Relaxed structures from a DFT study of interstitial Ag in PbTiO3 (P4mm)

They can include metastable forms and reference structures, such as a clean host or a free molecule. Learned potentials proposed many of the starting structures, and made any amorphous part.

A periodic cell (AgO36Pb12Ti12, charge +1), relaxed in r2SCAN:
61
Lattice="7.6846 -3.8423 4.4826 3.8423 7.6846 -4.4826 -3.8423 7.6846 4.4826" pbc="T T T"
O 3.871 5.691 -2.863
Ti 5.809 5.75 -2.423
Ag 3.86 7.704 -1.738
O 1.88 5.74 -0.714
O 5.824 5.77 -0.662
O 1.917 9.659 -0.668
O 1.937 1.975 -0.64
Pb 0.008 3.917 0
Pb 7.673 3.904 0.031
Pb 0.057 11.53 0.045
Pb 3.845 3.949 0.064
Pb 0.063 7.667 0.105
Pb 7.641 7.718 0.071
Pb 3.862 11.453 0.1
Pb 3.839 7.685 0.732
O 0.018 1.997 1.545
O 2.002 0.028 1.569
O 5.754 0.013 1.643
O 7.672 1.908 1.597
O 3.861 1.98 1.643
O 9.547 3.884 1.583
O 1.936 3.885 1.66
O 5.797 3.881 1.695
O 0.024 5.749 1.71
O 7.677 5.808 1.656
O 0.033 9.619 1.704
O 1.949 11.51 1.684
O 3.855 5.74 1.901
O 1.9 7.683 1.922
O 5.799 7.694 1.879
O 3.853 9.628 1.899
Ti 9.589 1.913 2.004
Ti 5.772 1.949 2.08
Ti 1.981 1.985 2.067
Ti 9.588 5.828 2.058
Ti 1.876 5.707 2.274
Ti 5.838 5.711 2.252
Ti 1.872 9.674 2.26
Ti 5.829 9.659 2.263
O 5.77 -1.893 3.842
O 1.975 1.967 3.828
O 5.8 1.954 3.846
O -1.887 5.721 3.903
O 1.869 5.653 4.023
O 5.883 5.662 4.005
O 1.842 9.726 4.006
O 5.856 9.681 4.009
Pb 0.004 7.712 4.53
Pb 3.874 3.806 4.577
Pb 3.837 7.675 4.609
O 5.75 0.037 6.095
O 0.017 5.737 6.118
O 5.747 7.674 6.082
O 3.855 1.933 6.206
O 1.943 3.827 6.221
O 5.789 3.831 6.204
O 3.851 5.749 6.152
Ti 5.793 1.913 6.629
Ti 1.91 5.784 6.556
Ti 5.793 5.778 6.557
Pb 3.874 3.998 8.748

A periodic cell (AgO36Pb12Ti12, charge +3), relaxed in r2SCAN with forces of up to 0.36 eV/Å left:
61
Lattice="7.6846 -3.8423 4.4826 3.8423 7.6846 -4.4826 -3.8423 7.6846 4.4826" pbc="T T T"
Ag 3.848 7.677 -2.673
O 3.846 5.703 -2.647
Ti 5.87 5.652 -2.283
O 1.917 1.924 -0.637
O 1.833 5.667 -0.526
O 5.863 5.661 -0.528
O 1.849 9.681 -0.502
Pb 0.001 11.589 0.027
Pb 0.002 3.822 0.065
Pb 7.69 3.837 0.064
Pb 3.87 3.864 0.103
Pb 0.013 7.668 0.101
Pb 7.665 7.682 0.082
Pb 3.857 11.495 0.071
Pb 3.826 7.642 0.335
O 5.763 0.035 1.64
O 3.844 1.915 1.727
O 7.676 1.919 1.706
O 5.76 3.83 1.736
O 0.013 5.75 1.722
O 7.679 5.739 1.735
O 1.915 7.677 1.748
O 5.77 7.652 1.712
O 0.014 9.614 1.692
O 3.831 9.603 1.695
O 1.925 11.525 1.704
O 1.981 0.004 1.833
O 0.003 1.965 1.84
O 1.908 3.843 1.77
O 9.557 3.845 1.841
O 3.835 5.743 1.758
Ti 5.744 9.575 2.098
Ti 9.494 1.825 2.206
Ti 5.769 1.924 2.176
Ti 2.027 2.024 2.24
Ti 5.765 5.728 2.2
Ti 1.899 5.764 2.209
Ti 9.494 5.859 2.233
Ti 1.901 9.611 2.154
O 5.786 -1.918 3.824
O 5.793 1.883 3.936
O -1.94 5.78 3.888
O 1.917 9.639 3.914
O 5.795 9.636 3.86
O 1.992 1.965 3.997
O 1.912 5.78 3.973
O 5.79 5.761 3.961
Pb 3.872 3.86 4.481
Pb -0.038 7.726 4.508
Pb 3.809 7.702 4.52
O -0.006 5.771 6.148
O 5.757 7.703 6.146
O 5.755 -0.01 6.198
O 3.854 1.943 6.205
O 5.729 3.846 6.213
O 1.966 3.852 6.195
O 3.849 5.736 6.183
Ti 1.888 5.843 6.54
Ti 5.812 1.897 6.609
Ti 5.83 5.816 6.56
Pb 3.819 3.916 7.996

A periodic cell (AgO36Pb12Ti12, charge +2, atomic moments summing to 0.9 μB), relaxed in r2SCAN:
61
Lattice="7.6846 -3.8423 4.4826 3.8423 7.6846 -4.4826 -3.8423 7.6846 4.4826" pbc="T T T"
O 3.855 5.602 -2.626
Ag 3.86 7.683 -2.599
Ti 5.858 5.69 -2.302
O 1.909 1.93 -0.631
O 1.845 5.698 -0.542
O 5.876 5.694 -0.549
O 1.872 9.679 -0.511
Pb 0.015 3.841 0.093
Pb 3.885 3.895 0.105
Pb 7.705 3.867 0.093
Pb 0.04 7.677 0.106
Pb 7.669 7.697 0.091
Pb 3.869 11.491 0.077
Pb 0.023 11.606 0.064
Pb 3.844 7.662 0.324
O 5.746 0.032 1.662
O 7.672 1.888 1.69
O 3.871 1.979 1.699
O 1.961 3.876 1.742
O 5.803 3.863 1.741
O 0.023 5.757 1.736
O 7.683 5.806 1.727
O 1.933 7.687 1.75
O 5.776 7.68 1.729
O 0.026 9.628 1.712
O 3.855 9.599 1.712
O 1.975 11.521 1.694
O 2.103 0.02 1.837
O 0.017 2.079 1.849
O 3.861 5.772 1.764
O 9.459 3.858 1.857
Ti 5.768 9.6 2.138
Ti 5.778 1.946 2.163
Ti 9.523 1.862 2.189
Ti 2.019 2.019 2.217
Ti 1.916 5.768 2.216
Ti 5.794 5.751 2.217
Ti 9.534 5.853 2.223
Ti 1.921 9.634 2.166
O 5.797 -1.923 3.838
O 5.797 1.92 3.926
O -1.941 5.791 3.906
O 5.815 9.649 3.903
O 1.934 9.654 3.924
O 2.011 1.984 3.973
O 1.934 5.768 3.978
O 5.806 5.762 3.98
Pb 3.88 3.856 4.515
Pb -0.031 7.744 4.546
Pb 3.816 7.716 4.552
O 0.017 5.734 6.133
O 5.725 7.695 6.142
O 5.741 0.018 6.188
O 3.861 1.952 6.215
O 1.97 3.845 6.211
O 5.748 3.851 6.22
O 3.849 5.733 6.192
Ti 1.89 5.837 6.545
Ti 5.812 1.906 6.622
Ti 5.833 5.826 6.557
Pb 3.844 3.962 8.043

A periodic cell (AgO36Pb12Ti12, charge +2, atomic moments summing to 0.9 μB), relaxed in r2SCAN with forces of up to 0.13 eV/Å left:
61
Lattice="7.6846 -3.8423 4.4826 3.8423 7.6846 -4.4826 -3.8423 7.6846 4.4826" pbc="T T T"
O 3.884 5.769 -2.768
Ti 5.803 5.677 -2.319
O 1.901 1.866 -0.626
O 5.797 5.583 -0.55
O 1.946 5.693 -0.515
O 1.899 9.569 -0.493
Pb 3.795 11.53 0.012
Pb 7.799 7.538 0.057
Pb 3.762 7.597 0.055
Pb 0.016 7.663 0.114
Pb -0.023 11.575 0.057
Pb 0.457 0.007 0.238
Pb 0.001 3.778 0.157
Pb 3.708 3.824 0.15
Pb 7.239 3.784 0.233
O 5.755 0.049 1.586
O 5.762 7.61 1.584
O 3.839 9.584 1.579
O 1.948 11.522 1.633
O 7.668 1.915 1.734
O 0.011 5.744 1.728
O 3.828 5.749 1.74
O 7.676 5.707 1.722
O 1.913 7.67 1.699
O 0 9.601 1.673
O 2.005 -0.017 1.781
O 0.044 1.867 1.782
O 3.842 1.899 1.774
O 1.929 3.823 1.835
O 5.707 3.813 1.818
Ti 5.783 9.482 1.804
O 9.617 3.813 1.863
Ti 1.923 9.61 2.052
Ti 5.751 1.866 2.24
Ti 9.616 1.929 2.205
Ti 9.604 5.691 2.234
Ti 1.909 5.776 2.212
Ti 5.743 5.78 2.189
Ti 1.955 1.934 2.293
O 5.808 -1.769 3.668
O 5.787 9.426 3.654
Ag 5.773 11.512 3.672
O 1.948 9.692 3.839
O -1.964 5.855 3.862
O 5.786 5.857 3.939
O 5.804 1.787 3.988
O 1.943 1.853 4.045
O 1.909 5.858 3.98
Pb 3.918 3.841 4.52
Pb 0.051 7.755 4.506
Pb 3.936 7.785 4.495
O 1.947 3.841 5.913
O 3.869 5.782 6.045
O 3.87 1.882 6.063
O 5.753 3.839 6.119
O 0.002 5.748 6.083
O 5.774 -0.061 6.212
O 5.779 7.711 6.158
Ti 1.95 5.859 6.314
Ti 5.759 1.905 6.565
Ti 5.769 5.777 6.55

A periodic cell (AgO36Pb12Ti12, charge +1), relaxed in r2SCAN:
61
Lattice="7.6846 -3.8423 4.4826 3.8423 7.6846 -4.4826 -3.8423 7.6846 4.4826" pbc="T T T"
Pb 3.802 7.708 -4.414
O 3.81 5.748 -2.838
Ti 5.755 5.669 -2.56
O 5.768 5.494 -0.765
Ag 5.732 7.698 -0.684
O 1.858 5.822 -0.621
O 1.871 2.019 -0.5
O 1.883 9.484 -0.524
Pb 3.899 3.934 0.038
Pb 0.068 3.918 0.058
Pb 7.645 3.91 0.056
Pb 3.904 11.423 0.081
Pb 3.308 7.633 0.202
O 1.919 0.013 1.479
O 3.845 1.953 1.612
O 1.88 3.909 1.587
O 1.886 11.467 1.59
O 5.736 0.009 1.669
O -0.017 1.922 1.666
O 7.665 1.93 1.656
O 5.762 3.884 1.683
O 9.618 3.852 1.694
O 7.706 5.781 1.713
O -0.029 5.758 1.79
O 3.794 5.767 1.763
O -0.043 9.618 1.759
O 3.805 9.575 1.751
Ti 1.922 2.022 1.947
O 1.82 7.673 1.858
O 5.752 7.676 1.869
Ti 9.575 1.936 2.075
Ti 5.757 1.957 2.065
Ti 9.607 5.712 2.188
Ti 5.752 5.796 2.198
Ti 1.884 9.645 2.21
Ti 5.744 9.55 2.235
Ti 1.884 5.723 2.259
Ti -1.924 5.784 2.311
O 1.959 2.21 3.733
O 5.746 -1.859 3.876
O 5.77 1.927 3.855
O 1.928 5.64 4.011
O 5.779 5.721 3.959
O 5.737 9.582 3.992
O 1.914 9.726 3.963
O -1.939 5.726 4.059
Pb 4.343 0.023 4.65
Pb 3.81 3.787 4.634
Pb 7.607 7.628 4.566
Pb 0.013 7.697 4.569
Pb 3.841 7.673 4.605
Pb 7.505 3.84 4.655
O 0.003 5.741 6.117
O 1.911 3.802 6.224
O 3.832 5.761 6.205
O 5.719 7.685 6.188
O 5.823 0 6.304
O 3.867 1.896 6.269
O 5.754 3.842 6.326
Ti 1.908 5.749 6.579
Ti 5.732 5.787 6.701

A periodic cell (AgO36Pb12Ti12, charge +1), relaxed in r2SCAN with forces of up to 0.30 eV/Å left:
61
Lattice="7.6846 -3.8423 4.4826 3.8423 7.6846 -4.4826 -3.8423 7.6846 4.4826" pbc="T T T"
Pb 3.819 7.646 -4.354
O 3.871 5.75 -2.737
Ti 5.762 5.786 -2.193
O 1.925 9.674 -0.638
O 1.944 1.88 -0.543
O 1.915 5.762 -0.521
O 5.741 5.742 -0.444
Pb 0.616 11.607 0.022
Pb 7.732 3.749 0.077
Pb 0.007 3.847 0.081
Pb 3.777 3.792 0.056
Pb 3.804 7.729 0.052
Pb 7.689 7.714 0.078
O 5.755 7.707 1.508
O 5.728 3.795 1.573
O -0.014 5.79 1.606
O 3.807 5.758 1.628
O 7.687 5.757 1.627
O -0.001 1.923 1.68
O 7.643 1.911 1.727
O 3.799 1.95 1.748
O 9.6 3.82 1.711
O 1.872 3.853 1.676
O 1.937 7.709 1.679
O 0.01 9.631 1.668
O 3.828 9.616 1.662
O 1.91 0.006 1.815
O 5.658 0.007 1.843
O 1.985 11.543 1.78
Ti 5.749 5.685 1.91
Ti 1.891 5.786 2.041
Ti 5.756 9.68 1.988
Ti 9.609 5.756 2.056
Ti 1.891 9.584 2.145
Ti 9.603 1.879 2.205
Ti 1.895 1.956 2.194
Ti 5.731 1.968 2.201
O 5.754 5.48 3.701
O -1.879 5.798 3.817
O 1.853 5.822 3.832
O 5.785 9.843 3.77
Ag 5.759 7.641 3.932
O 1.864 9.522 3.917
O 5.778 -2.006 4.012
O 1.863 2.024 3.957
O 5.752 2.047 3.959
Pb 3.872 3.933 4.527
Pb 7.659 3.925 4.503
Pb 0.126 3.913 4.551
Pb -0.18 7.687 4.641
Pb 3.246 7.666 4.619
O 5.739 0.023 6.144
O 3.845 1.953 6.107
O 1.889 3.904 6.111
O 5.757 3.896 6.133
O 3.794 5.78 6.216
O -0.02 5.77 6.266
O 5.736 7.689 6.361
Ti 5.772 1.984 6.499
Ti 1.895 5.744 6.74
Ti 5.757 5.808 6.662

A periodic cell (AgO36Pb12Ti12, charge +1), relaxed in r2SCAN with forces of up to 0.50 eV/Å left:
61
Lattice="7.6846 -3.8423 4.4826 3.8423 7.6846 -4.4826 -3.8423 7.6846 4.4826" pbc="T T T"
O 3.825 5.792 -2.742
Ti 5.779 5.817 -2.299
O 1.995 2.19 -0.754
O 1.964 5.663 -0.496
O 5.804 5.747 -0.537
O 1.94 9.766 -0.545
Pb 0.081 11.638 0.026
Pb 0.098 3.759 0.053
Pb 3.842 3.818 0.139
Pb 7.624 7.648 0.055
Pb 0.05 7.72 0.062
Pb 3.861 7.699 0.102
Pb 11.002 3.828 0.196
Pb 7.539 3.852 0.159
O 0.035 5.76 1.601
O 3.846 9.636 1.644
O 0.032 9.661 1.597
O -0.013 1.909 1.722
O 1.94 3.826 1.72
O 3.854 5.782 1.702
O 7.663 5.803 1.744
O 1.919 7.722 1.654
O 5.74 7.705 1.684
O 1.946 11.592 1.669
O 1.939 0.014 1.838
O 5.86 0.016 1.812
O 3.897 1.914 1.768
O 7.685 1.937 1.775
O 5.779 3.861 1.83
O 9.519 3.856 1.846
Ti 1.933 5.774 2.08
Ti 5.762 9.636 2.06
Ti 1.942 9.664 2.061
Ti 1.927 1.889 2.205
Ti 9.605 1.902 2.235
Ti 5.752 5.809 2.2
Ti 9.591 5.822 2.184
Ti 5.796 1.958 2.293
O -1.878 5.47 3.669
Ag -1.92 7.655 3.761
O 1.955 9.63 3.849
O 5.73 9.689 3.845
O 5.743 -2.031 3.936
O 1.925 5.855 3.858
O 1.916 1.911 3.961
O 5.779 1.909 4.042
O 5.738 5.88 3.962
Pb -0.008 3.925 4.517
Pb 3.824 3.889 4.53
Pb 3.932 7.761 4.543
Pb 0.533 7.75 4.652
O 5.792 3.875 5.939
O 5.758 -0.049 6.021
O 3.837 1.925 6.101
O 3.853 5.777 6.134
O 5.75 7.765 6.076
O 1.961 3.868 6.16
O 0.043 5.8 6.18
Ti 5.786 1.831 6.354
Ti 5.796 5.874 6.423
Ti 1.941 5.732 6.648

A periodic cell (AgO36Pb12Ti12, charge +1), relaxed in r2SCAN with forces of up to 0.42 eV/Å left:
61
Lattice="7.6846 -3.8423 4.4826 3.8423 7.6846 -4.4826 -3.8423 7.6846 4.4826" pbc="T T T"
O 3.84 5.724 -2.719
Ti 1.94 5.74 -2.213
Ti 5.757 5.694 -2.248
O 1.874 1.789 -0.586
O 5.799 5.635 -0.496
O 1.919 5.694 -0.462
O 1.889 9.665 -0.544
Pb -0.016 7.677 0.041
Pb 3.91 3.705 0.054
Pb 7.675 3.759 0.116
Pb 11.353 3.796 0.143
Pb 7.699 7.634 0.07
Pb 3.872 7.663 0.059
Pb 0.127 11.547 0.062
O 1.908 3.743 1.544
O 1.939 7.656 1.491
O -0.013 5.712 1.61
O 3.864 5.704 1.601
O 5.754 7.66 1.644
O 0.002 9.564 1.646
O 3.86 9.592 1.608
O 1.907 11.538 1.614
O -0.023 1.904 1.73
O 3.819 1.86 1.71
O 7.733 1.861 1.728
O 5.774 3.772 1.696
O 7.697 5.722 1.672
O 1.833 -0.04 1.823
O 9.612 3.804 1.799
O 5.763 -0.044 1.863
Ti 1.929 5.636 1.889
Ti 5.781 5.71 2.048
Ti 1.935 9.63 1.972
Ti 5.787 9.62 2.006
Ti 5.771 1.831 2.186
Ti 1.908 1.922 2.186
Ti 9.599 5.754 2.176
O 1.94 5.415 3.677
O -1.969 5.771 3.813
O 5.776 5.783 3.835
O 5.819 9.596 3.805
O 1.971 9.781 3.755
O 5.805 -2.012 3.923
O 5.772 1.875 3.943
O 1.925 2.003 3.942
Ag 1.915 7.57 3.905
Pb 7.641 -0.095 4.521
Pb 0.053 3.89 4.51
Pb 3.825 3.878 4.485
Pb 4.458 7.723 4.514
Pb -0.593 7.626 4.589
O 5.732 -0.037 6.141
O 3.845 1.897 6.079
O 1.936 3.847 6.124
O 5.792 3.82 6.146
O 3.868 5.745 6.131
O -0.029 5.735 6.196
O 5.845 7.655 6.247
Ti 5.753 1.894 6.503
Ti 5.753 5.696 6.605
Ti 1.927 5.76 6.644

A periodic cell (AgO69Pb23Ti23, charge +1), relaxed in r2SCAN:
116
Lattice="-11.5269 3.8423 0 0 -11.5269 4.4826 -3.8423 7.6846 8.9651" pbc="T T T"
O -1.983 0.01 1.64
O -9.542 3.853 1.621
O -3.849 -1.939 1.702
O -9.585 -0.002 1.7
O -5.745 0.014 1.748
O -11.529 1.863 1.66
O -7.664 1.912 1.694
O -3.866 1.966 1.683
Ti -1.958 -1.95 2.128
Ti -9.568 1.894 2.12
Ti -1.967 1.978 2.097
Ti -9.614 -1.899 2.163
Ti -5.746 -1.9 2.165
Ti -5.767 1.937 2.176
Ag -11.521 3.871 2.798
O -9.558 5.815 3.845
O -9.623 -5.785 3.907
O -5.749 -5.75 3.928
O -1.971 -1.96 3.886
O -9.616 -1.862 3.924
O -5.721 -1.901 3.931
O -9.563 1.886 3.878
O -5.764 1.932 3.939
O -1.967 1.98 3.854
O -1.922 -5.701 3.958
Pb -7.662 -7.672 4.574
Pb -3.881 -7.633 4.602
Pb -11.523 -3.787 4.568
Pb -7.639 -3.803 4.591
Pb -3.839 -3.826 4.63
Pb -7.687 -0.003 4.616
Pb -7.722 3.825 4.643
Pb -3.85 3.812 4.622
Pb -11.537 0.024 4.653
Pb -3.833 -0.019 4.656
Pb -11.545 3.81 5.269
O -1.934 -7.653 6.148
O -11.526 -5.694 6.077
O -7.666 -5.723 6.141
O -9.591 -3.812 6.136
O -5.783 -7.666 6.201
O -3.852 -5.757 6.234
O -5.768 -3.827 6.22
O -11.531 -1.911 6.208
O -7.686 -1.907 6.217
O -5.749 -0.008 6.213
O -5.791 3.815 6.214
O -7.704 5.747 6.239
O -3.851 5.733 6.237
O -9.606 7.657 6.248
O -1.935 -3.84 6.279
O -3.843 -1.926 6.272
O -9.607 -0.002 6.253
O -7.695 1.894 6.251
O -3.844 1.921 6.253
O -13.459 7.653 6.25
O -11.538 1.877 6.44
O -13.493 3.828 6.43
O -9.575 3.823 6.41
O -11.535 5.779 6.413
Ti -9.558 -5.714 6.57
Ti -5.767 -5.759 6.667
Ti -1.925 -5.775 6.68
Ti -9.614 -1.934 6.666
Ti -5.784 -1.926 6.696
Ti -5.77 1.902 6.684
Ti -5.775 5.73 6.668
Ti -1.995 -1.99 6.826
Ti -9.554 1.846 6.796
Ti -13.512 5.802 6.802
Ti -9.559 5.805 6.786
O -5.814 -5.786 8.429
O -13.438 -1.988 8.44
O -9.629 -1.982 8.425
O -5.777 1.888 8.44
O -5.773 5.742 8.424
O -13.447 9.594 8.426
O -5.783 -1.933 8.457
O -9.538 1.835 8.545
O -13.516 5.806 8.548
O -9.557 5.809 8.534
O -13.533 1.842 8.575
Pb -11.537 -3.894 9.125
Pb -7.705 -3.869 9.104
Pb -3.88 -3.881 9.138
Pb -11.531 -0.046 9.137
Pb -7.676 -0.023 9.14
Pb -3.872 0.006 9.149
Pb -7.686 3.818 9.109
Pb -3.865 3.857 9.093
Pb -11.503 7.692 9.108
Pb -7.687 7.712 9.082
Pb -11.523 3.849 9.19
O -5.771 -3.869 10.719
O -11.533 -1.962 10.692
O -3.863 -1.958 10.728
O -7.698 -1.942 10.707
O -13.46 -0.033 10.722
O -9.621 -0.026 10.718
O -5.764 -0.006 10.729
O -11.531 1.909 10.69
O -7.682 1.896 10.718
O -3.856 1.932 10.722
O -13.456 3.843 10.705
O -9.607 3.834 10.696
O -5.792 3.825 10.664
O -11.518 5.757 10.705
Ti -5.787 -1.926 11.141
Ti -13.45 1.917 11.107
Ti -9.596 1.915 11.131
Ti -13.446 -1.945 11.152
Ti -9.612 -1.93 11.155
Ti -5.766 1.932 11.164
O -9.616 -1.927 12.911
O -5.764 -1.942 12.902
Pb -3.831 -3.77 13.282

A periodic cell (AgO69Pb23Ti23, charge +3), relaxed in r2SCAN:
116
Lattice="-11.5269 3.8423 0 0 -11.5269 4.4826 -3.8423 7.6846 8.9651" pbc="T T T"
O -5.757 0.008 1.643
O -3.858 -1.909 1.656
O -9.607 -0.007 1.652
O -7.674 1.925 1.655
O -3.848 1.926 1.655
O -1.972 0.004 1.774
O -11.529 1.867 1.78
Ag -11.524 3.841 1.769
O -9.55 3.843 1.77
Ti -9.615 -1.928 2.099
Ti -5.79 -1.909 2.111
Ti -5.763 1.92 2.117
Ti -2.04 -2.027 2.162
Ti -9.497 1.808 2.158
Ti -2.027 2.035 2.165
O -9.603 -5.772 3.799
O -5.771 -5.786 3.861
O -1.891 -5.784 3.863
O -2.006 -1.996 3.911
O -9.626 -1.948 3.86
O -5.776 -1.93 3.871
O -9.528 1.845 3.906
O -5.763 1.912 3.873
O -1.997 1.99 3.912
O -9.533 5.837 3.914
Pb -7.652 -7.671 4.498
Pb -3.868 -7.642 4.522
Pb -11.522 -3.803 4.501
Pb -7.639 -3.807 4.54
Pb -3.859 -3.849 4.588
Pb -11.529 -0.003 4.574
Pb -7.664 -0.022 4.586
Pb -3.861 -0.019 4.586
Pb -7.695 3.809 4.559
Pb -3.859 3.837 4.563
Pb -11.535 3.828 4.774
O -5.764 -7.689 6.135
O -1.911 -7.673 6.144
O -7.667 -5.772 6.147
O -9.604 -3.834 6.146
O -11.522 -1.93 6.139
O -5.77 3.824 6.141
O -7.693 5.77 6.142
O -13.448 7.675 6.144
O -3.832 -5.778 6.164
O -5.766 -3.854 6.173
O -1.921 -3.848 6.18
O -7.685 -1.937 6.166
O -3.85 -1.937 6.191
O -9.605 -0.004 6.173
O -5.76 -0.013 6.178
O -11.529 1.917 6.188
O -7.68 1.912 6.173
O -3.85 1.922 6.165
O -13.455 3.835 6.187
O -9.601 3.841 6.175
O -11.53 5.761 6.174
O -11.523 -5.711 6.255
Ti -5.738 -5.778 6.621
Ti -9.49 -5.653 6.648
Ti -1.904 -5.748 6.617
Ti -9.606 -1.903 6.611
Ti -5.77 -1.929 6.636
Ti -1.941 -1.94 6.638
Ti -9.585 1.905 6.617
Ti -5.763 1.906 6.614
Ti -5.807 5.717 6.551
Ti -13.475 5.775 6.609
Ti -9.594 5.791 6.597
O -5.749 5.78 8.314
O -13.45 9.62 8.315
O -5.759 -5.777 8.381
O -13.435 -1.923 8.376
O -9.615 -1.924 8.369
O -5.758 -1.933 8.399
O -13.462 1.901 8.398
O -9.579 1.919 8.377
O -5.745 1.941 8.374
O -13.479 5.797 8.368
O -9.585 5.801 8.361
Pb -3.835 -3.842 8.915
Pb -11.509 -3.852 9.032
Pb -7.68 -3.825 9.035
Pb -11.498 0.001 9.018
Pb -7.706 0.028 9.012
Pb -3.839 0.029 9.001
Pb -7.712 3.821 9.009
Pb -3.844 3.837 8.976
Pb -11.495 3.87 9.016
Pb -11.495 7.664 8.999
Pb -7.712 7.69 8.983
O -9.602 -3.833 10.641
O -5.721 -3.844 10.646
O -3.835 -1.958 10.634
O -11.509 -1.916 10.608
O -7.695 -1.913 10.609
O -13.475 -0.001 10.641
O -9.6 0.009 10.62
O -5.753 0.021 10.595
O -11.501 1.93 10.588
O -7.673 1.931 10.621
O -3.84 1.934 10.607
O -5.762 3.84 10.621
O -13.447 3.861 10.583
O -9.602 3.856 10.614
O -11.532 5.775 10.612
O -3.838 -5.732 10.655
Ti -13.396 -1.963 11.033
Ti -5.808 -1.859 11.003
Ti -13.382 1.975 10.998
Ti -9.602 -1.909 11.068
Ti -9.583 1.931 11.06
Ti -5.75 1.92 11.068
Pb -3.844 -3.796 12.392
O -9.601 -1.909 12.833
O -5.736 -1.928 12.769

A periodic cell (AgO69Pb23Ti23, charge +2, atomic moments summing to 0.9 μB), relaxed in r2SCAN:
116
Lattice="-11.5269 3.8423 0 0 -11.5269 4.4826 -3.8423 7.6846 8.9651" pbc="T T T"
O -3.866 -1.958 1.649
O -9.565 -0.018 1.65
O -5.737 -0.002 1.664
O -7.662 1.885 1.653
O -3.863 1.969 1.652
O -2.086 0.006 1.8
O -11.528 1.756 1.808
Ag -11.526 3.84 1.841
O -9.441 3.847 1.802
Ti -9.606 -1.918 2.113
Ti -5.775 -1.92 2.119
Ti -5.764 1.923 2.125
Ti -2.016 -2.003 2.156
Ti -9.519 1.832 2.154
Ti -2.01 2.015 2.162
O -9.629 -5.786 3.821
O -5.769 -5.771 3.879
O -1.914 -5.761 3.88
O -2.004 -1.99 3.907
O -9.612 -1.922 3.873
O -5.76 -1.928 3.88
O -9.53 1.848 3.905
O -5.763 1.918 3.884
O -2 1.994 3.912
O -9.536 5.842 3.914
Pb -7.677 -7.671 4.547
Pb -3.877 -7.64 4.549
Pb -11.527 -3.817 4.545
Pb -7.643 -3.802 4.56
Pb -3.859 -3.84 4.588
Pb -11.534 -0.001 4.573
Pb -7.665 -0.015 4.584
Pb -3.854 -0.014 4.581
Pb -7.702 3.813 4.559
Pb -3.861 3.834 4.573
Pb -11.54 3.83 4.781
O -1.954 -7.659 6.14
O -7.663 -5.718 6.144
O -9.573 -3.817 6.139
O -5.791 -7.675 6.156
O -3.847 -5.759 6.172
O -5.76 -3.832 6.182
O -1.925 -3.842 6.187
O -11.528 -1.933 6.154
O -7.678 -1.914 6.175
O -3.846 -1.925 6.199
O -9.61 -0.002 6.169
O -5.755 -0.006 6.178
O -11.533 1.917 6.189
O -7.683 1.911 6.177
O -3.849 1.923 6.172
O -13.455 3.837 6.193
O -9.605 3.84 6.174
O -5.773 3.827 6.154
O -11.534 5.763 6.175
O -7.696 5.768 6.154
O -13.452 7.677 6.159
O -11.528 -5.601 6.281
Ti -5.753 -5.762 6.627
Ti -1.916 -5.752 6.618
Ti -9.517 -5.671 6.644
Ti -9.605 -1.906 6.612
Ti -5.767 -1.917 6.647
Ti -1.944 -1.939 6.649
Ti -9.589 1.901 6.619
Ti -5.764 1.908 6.622
Ti -5.807 5.721 6.572
Ti -13.477 5.775 6.625
Ti -9.598 5.788 6.61
O -5.747 5.786 8.337
O -13.461 9.63 8.337
O -5.769 -5.764 8.389
O -13.448 -1.925 8.38
O -9.616 -1.925 8.371
O -5.76 -1.924 8.412
O -13.466 1.901 8.41
O -9.594 1.902 8.378
O -5.753 1.92 8.381
O -13.474 5.777 8.381
O -9.598 5.78 8.369
Pb -3.843 -3.85 8.948
Pb -11.517 -3.857 9.035
Pb -7.69 -3.831 9.045
Pb -11.507 -0.008 9.034
Pb -7.712 0.026 9.028
Pb -3.844 0.039 9.026
Pb -7.711 3.819 9.03
Pb -3.846 3.85 9.028
Pb -11.498 3.867 9.032
Pb -11.49 7.666 9.025
Pb -7.692 7.691 9.028
O -9.607 -3.835 10.647
O -3.842 -1.961 10.649
O -11.521 -1.92 10.62
O -7.698 -1.912 10.625
O -9.613 0 10.629
O -5.754 0.018 10.616
O -11.515 1.919 10.608
O -7.688 1.908 10.633
O -3.842 1.942 10.632
O -9.614 3.836 10.623
O -5.804 3.825 10.618
O -13.452 3.857 10.606
O -11.521 5.757 10.623
O -3.845 -5.735 10.667
O -5.729 -3.846 10.661
O -13.483 -0.005 10.653
Ti -5.81 -1.863 11.02
Ti -13.395 1.97 11.017
Ti -13.407 -1.96 11.055
Ti -9.611 -1.913 11.086
Ti -9.595 1.922 11.082
Ti -5.763 1.927 11.086
Pb -3.847 -3.785 12.472
O -9.609 -1.912 12.845
O -5.73 -1.94 12.788
